Computed values

| Formula | Space group | Functional | Static dielectric constant κ | lab value |
|---|---|---|---|---|
| α-gallium oxide | - | DFT (PBEsol) | 15.0 | Ga2O3 (alpha, corundum, R-3c): static permittivity = 12.14 (film, in the basal plane, 300 K, infrared ellipsometry with LST relation) |
| LiAg3HfTe4 | P-43m, no. 215 | DFT (PBEsol) | 8.9 | - |